Simulation summary

## BiSe2 (Ibam)
PBEsol results
computed band-gap energy: 0.00 eV

## CSe2 (R-3m)
LDA results
effective mass of electrons: 1.43 m_e

## TaCu (Pm-3m)
r²SCAN results
remark: doubtful
avg. Fermi velocity v_F: 3.337 10⁵ m/s

## L10 MnPd (P4/mmm)
LDA results
remark: not the ground state
net magnetization: 2.16 μ_B/atom

## CsTlZn2Sb2 (P-3m1)
PBEsol results
remark: without LO-TO splitting
ω_max(Γ): 203 cm-1

## Sc4PtAu2Ga (R-3m)
r²SCAN results
E_form: -0.95 eV/atom

## Nb5B6 (Cmmm)
mBEEF results
DOS within ~0.4 eV of E_F: 0.276 states/eV per atom

## Y2CuAgSe4 (Pm), -1.2% biaxial strain in the (001) plane
r²SCAN results
longest Ag bond length in the first coordination shell: 2.654 angstrom
ε_⊥ (normal to the (001) plane): 1.076 %

## ZrIrNiSn (R3m), uniaxial strain ∥ [11-20]: -2.4%
r²SCAN results
DOS within ~0.2 eV of E_F: 0.630 states/eV per atom
avg. Fermi velocity v_F: 3.837 10⁵ m/s
E_strain: -2.913 meV/atom
uniaxial normal stress (compression negative): -1.228 GPa

## Hg2Be3S4Se (I-4m2)
MGGAC results
harmonic average of the effective mass of holes over crystal directions: 0.468 m_e

## Sc2YAlN4 (Cm)
r2SCAN50 results
remark: doubtful: it includes the strain energy of another functional's geometry
ΔE vs. P4mm order: -45.93 meV/atom

## Hf2Co2SiGe3 (Amm2)
HSE12s+SOC results
computed band-gap energy: 0.00 eV

## GaSe (Fm-3m)
MS-B86bl results
volume per atom: 21.0 A^3/atom
expt.: GaSe (P63/mmc): volume = 24.24 Å³/atom (diffraction)

## CuMn2InTe4 (I-42m)
PBEsol+U results
net magnetization: 0.00 μ_B/atom

## Fe3Cu4 (R3), constrained to the Fe3Ni4 lattice
r²SCAN results
remark: doubtful: the average over energy may be far from the value at the Fermi level itself, and can even change the other way
DOS within ~0.2 eV of E_F: 0.703 states/eV per atom

## AuIn2SnBi (P3m1), -1.5% biaxial strain in the (0001) plane
SCAN+rVV10 results
volume per atom: 26.2 A^3/atom

## Cu3Sn (I4/mmm)
AM05 results
DOS within ~0.2 eV of E_F: 0.234 states/eV per atom
avg. Fermi velocity v_F: 9.450 10⁵ m/s

## Gd15GaAl4 (R3)
PBE+U results
E_form: -0.15 eV/atom

## FeSnSi2 (Cmcm)
RPA@r2SCAN results
E_form: 0.09 eV/atom

## SnGeSeTe (R3m), under biaxial strain of -1% in the (10-10) plane
HSE06 results
computed band-gap energy: 0.48 eV

## In2Ga3AlAs6 (C2), ordered, space group C2, 36% unlike pairs
PBEsol results
ΔE vs. C222 order: -1.413 meV/atom

## Ge4Si3C (R3m)
v2-sregTM results
DOS within ~0.2 eV of E_F: 0.055 states/eV per atom

## CsKTeSe (P3m1), uniaxial strain ∥ [11-20]: +1.2%
PBEsol results
volume per atom: 42.0 A^3/atom

## Ba2CaReO6 (I4/m)
PBEsol results
DOS within ~0.2 eV of E_F: 0.442 states/eV per atom

## KBaAs (F-43m)
SOGGA results
volume per atom: 37.9 A^3/atom

## In3Ga5P7Sb (Pm)
LAK results
computed band-gap energy: 0.23 eV

## WMoIr2Co4 (Amm2), under biaxial strain of +0.5% in the (001) plane
PBEsol results
cell parameter a: 4.162 angstrom
lattice parameter b: 5.289 angstrom
c lattice constant: 9.028 angstrom
mass density: 15.04 g cm⁻³
mean NN distance: 2.544 angstrom
min. Ir–1NN distance: 2.554 angstrom

## Pt3PdGe4 (Pm)
HSE06 results
computed band-gap energy: 0.00 eV

## Co2AuSn (P4/mmm), under biaxial strain of +2% in the (100) plane
LDA (VWN) results
DOS within ~0.2 eV of E_F: 0.973 states/eV per atom
avg. Fermi velocity v_F: 1.755 10⁵ m/s
near-E_F spin polarization: -68.80 %
max. atomic spin moment m_s: 0.660 Bohr magnetons

## Ca4Se3 (R-3m)
rev-vdW-DF2 results
volume per atom: 28.9 A^3/atom

## MnOs6Ga6 (Immm)
TM results
remark: doubtful: it includes the strain energy of another functional's geometry
E_form: 0.25 eV/atom

## Nb8Ru (I4/mmm), uniaxial strain ∥ [100]: -1%
r²SCAN results
DOS within ~0.2 eV of E_F: 0.935 states/eV per atom
E_strain: 1.051 meV/atom
uniaxial normal stress (compression negative): -1.922 GPa